Computed values

EAM (force field) gives hcp aluminum [P6₃/mmc] (started as hcp) a cell volume per atom of 16.8 Å³/atom. Measurements on Al (Fm-3m) find a volume of 16.41 Å³/atom (diffraction). DFT-PBE gives zinc-blende GaSb [F-43m] (-4.5% biaxial strain in the (111) plane) a cell volume per atom of 28.0 Å³/atom. PET-OMAD-S (machine-learned potential) predicts that Ga₃PAs₂ [P3m1] has a cell volume per atom of 21.8 Å³/atom. DFT (LDA) gives VNbCN [P3m1] a cell volume per atom of 9.4 Å³/atom. DFT-PBEsol gives Zr3SnO8 [Pm-3m] a cell volume per atom of 10.8 Å³/atom. PET-OMat-S (machine-learned potential) predicts that alpha-quartz-type FePO4 [P3121] (-0.5% biaxial strain in the (11-20) plane) (remark: not the ground state) has a cell volume per atom of 14.9 Å³/atom. Experimentally, unstrained FePO4 (P3121) has a volume of 13.73 Å³/atom (diffraction). DFT-r2SCAN predicts that ordered ScGa₀.₅Al₀.₅S₃ [Cm] has a cell volume per atom of 20.3 Å³/atom. SevenNet-l3i5 (machine-learned potential) gives ordered In₀.₅Ga₀.₅P₀.₅As₀.₅ [P3m1] (+3% biaxial strain in the (0001) plane) a cell volume per atom of 26.2 Å³/atom. PET-OMat-S (machine-learned potential) gives LiScSTe [Pmm2] a cell volume per atom of 22.7 Å³/atom. PET-OMat-S (machine-learned potential) gives InGaP2 [Cm] a cell volume per atom of 23.5 Å³/atom. CHGNet 0.3.0 (machine-learned potential) predicts that ordered Mg₀.₅Zn₀.₅O [R3̄m] (-1.2% biaxial strain in the (0001) plane) has a cell volume per atom of 9.7 Å³/atom. PBE+U predicts that Cs₂Ti₃MnO₉ [C2/m] has a cell volume per atom of 16.2 Å³/atom. r²SCAN+D3(BJ) gives AsSI (arsenic sulfoiodide) [Pnma] a cell volume per atom of 27.4 Å³/atom. PET-OMat-S (machine-learned potential) predicts that Ba₂MgTe₃ [P6̄] has a cell volume per atom of 52.4 Å³/atom. revTPSS predicts that SnS₂ (tin disulfide) [Fd3̄m] (+1% uniaxial strain along [110]) has a cell volume per atom of 23.6 Å³/atom. DFT-PBE gives PbTiO2S [Pmm2] (at 6 GPa) a cell volume per atom of 15.3 Å³/atom. GFN1-xTB (tight binding) predicts that ordered Sn₀.₅Ge₀.₂₅Si₀.₂₅ [P4̄m2] (at 1.5 GPa) has a cell volume per atom of 27.3 Å³/atom. rev-vdW-DF2 gives Ge2SbGaTe5 [P3m1] (+0.75% biaxial strain in the (0001) plane) a cell volume per atom of 28.5 Å³/atom. MACE-MPA-0 (machine-learned potential) predicts that ScV3As5 [P-62m] (at 6 GPa) (remark: doubtful: it relaxed to a cell whose proportions differ from the given one's by over 8%) has a cell volume per atom of 22.0 Å³/atom. DFT-PBEsol predicts that ordered Sn₀.₅Ge₀.₅ [P6₃/mmc] has a cell volume per atom of 23.4 Å³/atom. MACE-MPA-0 (machine-learned potential) predicts that Fe₅Rh₄Ir [P4/m] has a cell volume per atom of 13.7 Å³/atom. PET-OMat-S (machine-learned potential) predicts that In₂GaP₂Sb [I4mm] has a cell volume per atom of 22.8 Å³/atom. DFT-PBE gives ordered Ba₀.₅Ca₀.₅CdO₂ [P4/mmm] a cell volume per atom of 16.7 Å³/atom. DFT-PBEsol predicts that LiMo₂O₄ [Fd3̄m] has a cell volume per atom of 10.2 Å³/atom. DFT-PBE predicts that GeBiTe2 [P2/m] (P2/m order with 67% unlike pairs) has a cell volume per atom of 31.5 Å³/atom. DFT-r2SCAN gives Pt₂Ga₃ [P3̄m1] a cell volume per atom of 16.4 Å³/atom. In the lab, Pt2Ga3 (P-3m1) shows a volume of 15.95 Å³/atom (diffraction). SevenNet-l3i5 (machine-learned potential) predicts that PtAgCu2 [R3m] has a cell volume per atom of 14.5 Å³/atom. DFT-PBE gives Ni₄AlSi₃ [Pmc2₁] a cell volume per atom of 12.4 Å³/atom. DFT (LDA) gives Ge2Sc2O5 [P-3m1] a cell volume per atom of 12.5 Å³/atom. DFT-PBEsol gives ordered MgS₀.₅Se₀.₅ [R3̄m] (-2.4% biaxial strain in the (11-20) plane) a cell volume per atom of 18.2 Å³/atom. DFT-PBEsol gives La₃Fe₂AlO₉ [Cmmm] a cell volume per atom of 11.0 Å³/atom. MACE-MPA-0 (machine-learned potential) gives SrPbTi₂O₆ [I4̄2m] a cell volume per atom of 12.4 Å³/atom.